First-principles data

formula & space group & system & observed & functional & remark & result \\
\hline
rhombohedral KYS₂ & R-3m & -1% biaxial strain parallel to (11-20) & - & DFT-r2SCAN & - & calculated direct band gap 3.409 eV \\
rhombohedral Pb₄SSe₂Te & R3m & - & - & DFT-PBEsol & - & calculated direct band gap 0.985 eV \\
monoclinic Na₂K₃Br₅ & C2/m & at the lattice parameters of Na₂Tl₃Br₅ & - & HSE12s & - & calculated direct band gap 5.396 eV \\
trigonal Li₂H₆PtO₆ & P-3 & -2.25% biaxial strain parallel to (0001) & - & B1WC & - & calculated direct band gap 4.419 eV \\
orthorhombic SrO₃ & Aea2 & applied [100]–[010] shear of +4.5% & - & M11 & - & calculated direct band gap 10.19 eV \\
GeO & Imm2 & at 2 GPa & - & rVV10 & - & calculated direct band gap 2.081 eV \\
trigonal SrInGeH & P3m1 & - & - & HISS & - & calculated direct band gap 1.495 eV; hole eff. mass (directional harmonic avg.) 0.163 m₀; isotropic shear modulus μ (Hill approximation) 35.34 GPa; Hill-averaged Young's modulus 84.51 GPa; c11 125.5 GPa; c12 36.33 GPa \\
cubic ScRhZn₄ & F-43m & - & - & sX-LDA & - & calculated direct band gap 0.641 eV \\
trigonal Cd₅ZnS₅Se & P3m1 & - & - & DD-RSH-CAM & - & calculated direct band gap 2.745 eV \\
monoclinic B₄NP₂As & Cm & - & - & GW (G0W0 from r2SCAN) & - & calculated direct band gap 1.838 eV \\
rhombohedral GaAlN₂ & R-3m & under an applied pressure of 4 GPa & - & DFT-HSE06 & - & calculated direct band gap 4.476 eV \\
monoclinic CH₅NO₂ & Pc & under an applied pressure of 1 GPa & - & DD-RSH-CAM & - & calculated direct band gap 9.754 eV \\
SrY2O4 & Fd-3m & on the lattice of SrIn2O4 & unstrained SrY2O4 (Pnma): band gap 6.1 eV (vacuum-ultraviolet reflectance) & DFT-HSE06 & - & calculated direct band gap 5.986 eV \\
tetragonal CdMgO₂ & P4/mmm & - & - & M05-2X & - & calculated direct band gap 7.415 eV \\
SrHe2TiF6 & Fm-3m & - & - & r2SCAN0 & - & calculated direct band gap 8.337 eV \\
orthorhombic Ta₂MoO₈ & Cmm2 & - & - & DFT-HSE06 & - & calculated direct band gap 2.782 eV \\
orthorhombic Bi₂SiO₅ & Cmc2₁ & - & - & vdW-DF3-opt1 & - & calculated direct band gap 2.752 eV \\
monoclinic MgPb₃Sn₂Te₆ & C2/m & under an applied pressure of 4 GPa & - & DFT-r2SCAN & - & calculated direct band gap 0.673 eV \\
monoclinic N₃SO₂F & Cc & under an applied pressure of 0.5 GPa & - & MGGAC & - & calculated direct band gap 5.351 eV \\
monoclinic IrInO₄ & P2₁/c & - & - & DFT-HSE06 & doubtful & calculated direct band gap 0.605 eV \\
rhombohedral KMg₄Sb₃ & R-3m & +3% biaxial (0001) strain at constant perpendicular cell length & - & DD-r2SCANH & - & calculated direct band gap 1.478 eV \\
Ag2ZnSiS4 & Pmn21 & -1% biaxial strain in the (001) plane & unstrained Ag2ZnSiS4 (Pc): optical gap 3.28 eV & DFT-r2SCAN & - & calculated direct band gap 1.872 eV \\
hexagonal SrAgSb & P6₃/mmc & - & - & DFT-HSE06 & doubtful: differences from other cells or methods may come from unequal k-meshes, smearings or other settings & calculated direct band gap 0.979 eV \\
trigonal SrGaSb & P3m1 & - & - & TASK & - & calculated direct band gap 0.937 eV \\
tetragonal BaO₂ & - & - & - & AM05 & - & calculated direct band gap 2.065 eV \\
rock-salt CdS & - & -0.5% biaxial strain parallel to (110) & unstrained CdS (wurtzite, P63mc): band gap 2.42 eV (at Γ) & DFT-HSE06 & - & calculated direct band gap 2.770 eV; strain energy 0.442 meV per atom; mean in-plane stress (negative in compression) -0.702 GPa \\
LiAg2La3O6 & C2/m & - & - & DFT-HSE06 & - & calculated direct band gap 4.370 eV \\
triclinic GaPOS₃ & P1 & [001] axis strained uniaxially by -1.2% & - & GW (G0W0 from HSE06) & - & calculated direct band gap 5.266 eV \\
tetradymite-type Sb2SeTe2 & R-3m & at 1 GPa & Sb2SeTe2 (R-3m) at ambient pressure: band gap 0.34 eV (296 K, optical transmission) & HSE06+D3(BJ) & doubtful: the gap is so narrow that the bands may be crossed or inverted & calculated direct band gap 0.083 eV \\
Ge2BiSbSe5 & Cm & - & - & DFT-HSE06 & - & calculated direct band gap 0.511 eV \\
monoclinic In₃GaTeS₃ & Pm & +0.5% biaxial strain parallel to (001) & - & DFT-PBEsol & - & calculated direct band gap 1.164 eV \\
cubic AlN & Fm-3m & +1.2% biaxial strain parallel to (001) & AlN (F-43m): smallest direct gap 5.93 eV (film, spectroscopic ellipsometry) & DFT-HSE06 & - & calculated direct band gap 7.003 eV \\